At the DFT-PBEsol level, orthorhombic PdNiSi2 (space group Pmc21, No. 26) shows a cell volume per atom of 13.2 Å³/atom.

According to SOGGA11, Cd2Be2S3Se (space group R3m) has a cell volume per atom of 20.9 Å³/atom.

According to DFT-HSE06, monoclinic Sc6As2PS3 (space group C2/m, No. 12) has a cell volume per atom of 18.7 Å³/atom.

According to optB88-vdW, tetragonal tantalum phosphide (TaP) (space group I41md, No. 109) (-3.6% uniaxial strain along [001]) has a cell volume per atom of 15.7 Å³/atom.

Experiment gives LuRu3B2 (P6/mmm) a volume of 12.88 Å³/atom (diffraction). According to DFT-PBEsol, hexagonal LuRu3B2 (space group P6/mmm, No. 191) has a cell volume per atom of 12.7 Å³/atom.

At the DFT-r2SCAN level, Sc4RhPd3 (space group P4/mmm) shows a cell volume per atom of 17.5 Å³/atom.

At the DFT-r2SCAN level, orthorhombic Ta3WCo2 (space group Fmm2, No. 42) shows a cell volume per atom of 14.9 Å³/atom.

According to DFT-PBEsol, Cs2MgI4 (space group I4/mmm) has a cell volume per atom of 44.7 Å³/atom.

At the PET-OMat-S (machine-learned potential) level, orthorhombic AgAu2PSe4 (space group I222, No. 23) (at 1.5 GPa) shows a cell volume per atom of 24.4 Å³/atom.

According to DFT-HSE06, orthorhombic Ti4NiAg (space group Cmmm, No. 65) has a cell volume per atom of 15.8 Å³/atom.

According to DFT-r2SCAN, cubic LiVF6 (space group Fm-3m, No. 225) has a cell volume per atom of 13.5 Å³/atom.

According to HSEsol, Sc2HfGa (space group P4/mmm) has a cell volume per atom of 20.6 Å³/atom.

At the DFT (LDA) level, triclinic AgCuZnSiTeSe3 (space group P1, No. 1) shows a cell volume per atom of 22.9 Å³/atom.

According to SevenNet-0 (machine-learned potential), Zr6Al2GaN3 (space group C2/m) has a cell volume per atom of 16.6 Å³/atom.

According to AM05, rhombohedral Zr3N (space group R-3c, No. 167) has a cell volume per atom of 17.7 Å³/atom.

According to DFT-r2SCAN, trigonal HfTi2C2N (space group P3m1, No. 156) has a cell volume per atom of 10.7 Å³/atom.

According to MACE-MPA-0 (machine-learned potential), NaMg2Cd2P3 (space group R-3m) has a cell volume per atom of 22.3 Å³/atom.

At the rev-vdW-DF2 level, tetragonal Y2AlGaO4S2 (space group I4mm, No. 107) shows a cell volume per atom of 15.1 Å³/atom.

At the DFT-HSE06 level, CaIrNiSi2 (space group I-4m2) shows a cell volume per atom of 15.7 Å³/atom.

When Nb (Im-3m) at ambient pressure is measured, the volume is 18.56 Å³/atom (diffraction). At the DFT-r2SCAN level, orthorhombic niobium (Nb) (space group Fddd, No. 70) (at 9 GPa) shows a cell volume per atom of 17.5 Å³/atom.

According to optB86b-vdW, D023 Pd3In (+2% biaxial strain in the (100) plane) has a cell volume per atom of 16.2 Å³/atom.

At the DFT-PBEsol level, rhombohedral InAlO3 (space group R3m, No. 160) (+1% uniaxial strain along [11-20]) shows a cell volume per atom of 11.0 Å³/atom.

At the DFT-HSE06 level, rhombohedral YInSe2 (space group R-3m, No. 166) shows a cell volume per atom of 28.7 Å³/atom.

According to TPSS, CdGaAsSe (space group R3m) has a cell volume per atom of 26.2 Å³/atom.